Crystal; Symmetry; System; Method; Remark; Result; measured
antiperovskite Yb3SnO; -; Sb_Sn center, 1 of 8 replaced; DFT (PBEsol); doubtful; DOS near EF (about ±0.4 eV) 6.188 states/eV per atom; -
BaCuSbTe3; P2_1/m, no. 11; -; hybrid DFT (HSE06); -; me* 0.21 mₑ; -
ZrMoN2; P-6m2, no. 187; P_N center (next to 3 Mo and 2 Zr), 1 of 16 replaced; rMS-RPBEl; -; DOS near EF (about ±0.4 eV) 0.420 states/eV per atom; -
In2Al5Sb7; I-4m2, no. 119; Va_In⁰ center, 28-site supercell; r²SCAN0; doubtful: the moment doesn't fit the electron count, so bands are partly filled on this k-mesh; "calculated largest eigenvalue gap in the neighborhood of the Fermi level 0.974 eV; calculated HOMO-LUMO energy gap ΔEHL 0.000 eV; total magnetic moment per cell 0.750 μB; maximum atom-resolved spin moment 0.079 μB"; -
In4Se3S; Imm2; neutral In interstitial, 32-atom cell; r²SCAN+rVV10; -; calculated HOMO-LUMO energy gap ΔEHL 0.000 eV; -
alpha-Ga2O3; R-3c; Pt substituting for Ga, 1 in 16; r²SCANh; -; "calculated largest eigenvalue gap in the neighborhood of the Fermi level 2.613 eV; calculated HOMO-LUMO energy gap ΔEHL 0.000 eV; total magnetic moment per cell 0.999 μB; maximum atom-resolved spin moment 0.665 μB"; undoped Ga2O3 (α, corundum, R-3c): band gap = 5.1 eV
NaCl-type gadolinium phosphide; -; (001) surface, slab thickness = 11.3 Å; DFT (r2SCAN); -; net magnetic moment μ 3.50 Bohr magnetons per atom; -
6H-silicon carbide; -; Ge_C center (site 1 of 3), 16.7% Ge-doped; HLE17; -; calculated HOMO-LUMO energy gap ΔEHL 0.000 eV; -
D019 WIr3; P6_3/mmc, no. 194; Sb_W center, 16.7% Sb-doped; optB86b-vdW; -; DOS near EF (about ±0.4 eV) 0.558 states/eV per atom; -
Mn2GaB2; Cmmm, no. 65; -; DFT (r2SCAN); doubtful: the cells may be in different spin or electronic states, so their differences needn't come from the stated change; net magnetic moment μ 0.89 Bohr magnetons per atom; -
ZnAl2O4 spinel; Fd-3m; H substituting for O, 1 in 16; LAK; -; "calculated largest eigenvalue gap in the neighborhood of the Fermi level 5.330 eV; calculated HOMO-LUMO energy gap ΔEHL 0.000 eV"; -
Sr2CuO2Br; R-3m, no. 166; -; DFT (r2SCAN); -; volume per atom 22.3 A^3/atom; volume = 22.21 Å³/atom (diffraction)
RhO2 (rhodium dioxide); Pa-3, no. 205; -; DFT (r2SCAN); -; calculated energy band gap 0.00 eV; -
La2RhAs2; P6_3/mmc, no. 194; -; EV93; -; calculated energy band gap 0.00 eV; -
Pd5Ag2; C2/c, no. 15; (001) surface, slab thickness = 7.1 Å; DFT (PBEsol); -; vacuum work function 4.85 eV; -
Pb2SnS3; Pmmn, no. 59; (010) surface, slab thickness = 6.2 Å; hybrid DFT (HSE06); -; calculated Eg^dir 1.376 eV; -
PtNi4; I4/m, no. 87; (110) surface, slab thickness = 8.0 Å; DFT (r2SCAN); -; net magnetic moment μ 0.75 Bohr magnetons per atom; -
GaAlS3; R32, no. 155; Sb_S center (site 1 of 2), 1 of 24 replaced; revTPSS; doubtful: it includes the strain energy of another functional's geometry; substitution energy 3.08 eV; -
Ca2Zn2In; P4/mbm; Ag substituting for In, 1 in 6; r²SCAN+SOC; doubtful: it includes the strain energy of another functional's geometry; substitution energy 0.78 eV; -
CsSrBr3 (cesium strontium bromide); R3c, no. 161; -; HSEsol; -; calculated energy band gap 5.58 eV; -
Bi2Si3O9; P6_3/m, no. 176; Cr_Bi center, 1 of 4 replaced; vdW-DF-cx; doubtful: it includes the strain energy of another functional's geometry; substitution energy -0.21 eV; -
In2Ga3AlSb6; Pm, no. 6; -; DFT (r2SCAN); -; "length of lattice vector a 7.692 Å; lattice parameter b 4.437 Å; lattice parameter c 10.88 Å"; -
CdI2-type zirconium ditelluride; -; Y_Zr center, 1 of 9 replaced; HSE06+D3(BJ); doubtful: it includes the strain energy of another functional's geometry; substitution energy -0.61 eV; -
fergusonite LaNbO4; C2/c; Ru substituting for Nb, 1 in 4; CAM-B3LYP; doubtful; calculated largest eigenvalue gap in the neighborhood of the Fermi level 5.195 eV; undoped LaNbO4 (monoclinic fergusonite, C2/c): band gap = 4.35 eV (powder, UV-vis diffuse reflectance)
Ti5Mo3C2N2; C2, no. 5; -; DFT (PBEsol); -; DOS near EF (about ±0.4 eV) 0.651 states/eV per atom; -
TbTiSi; P4/nmm, no. 129; -; PBEsol+DMFT; -; "largest screened d-shell local moment in the paramagnetic phase 0.298 μB; largest instantaneous d-shell moment m_inst 1.649 μB; QP mass enhancement 1.179"; -
NbCo4Ni; F-43m, no. 216; Va_Nb⁰ center, supercell size: 24 atoms, reference: pure elements; hybrid DFT (HSE06); doubtful: it includes the strain energy of another functional's geometry; defect formation enthalpy ΔHf 1.56 eV; -
FeNb2S6; -; P_S center (site 1 of 3) in a sheet, 1 of 18 replaced; DFT (r2SCAN); doubtful: the cell's symmetry or starting geometry may have kept it from a lower structure; "DOS near EF (about ±0.4 eV) 0.243 states/eV per atom; spin polarization P close to the Fermi level -33.44 %; total magnetic moment per cell 6.896 μB; maximum atom-resolved spin moment 2.649 μB"; -
SrCdNi6O8; Pm-3; -; DFT (PBEsol); -; calculated energy band gap 0.00 eV; -
LuLaO2; R-3m; (11-20) surface, 6.7 Å film; WC; doubtful: it includes the strain energy of another functional's geometry; surface energy per unit area 1.74 J m⁻²; -
Mn2Pd12BiSb; I4/mmm, no. 139; -; PET-OMat-S (machine-learned potential); -; bulk modulus B0 138 GPa; -
Cd2HgTe3; Cmc2_1, no. 36; -; DFT (r2SCAN); -; calculated Eg^dir 0.637 eV; -